antiperovskite Ba3OSn | r²SCAN+SOC | V/N: 32.7 Å³/atom; vs expt.: volume = 32.34 Å³/atom (diffraction)
Rh10ScZr [No. 12], -1.5% uniaxial strain along [100] | PET-OMAD-S (machine-learned potential) | V/N: 14.2 Å³/atom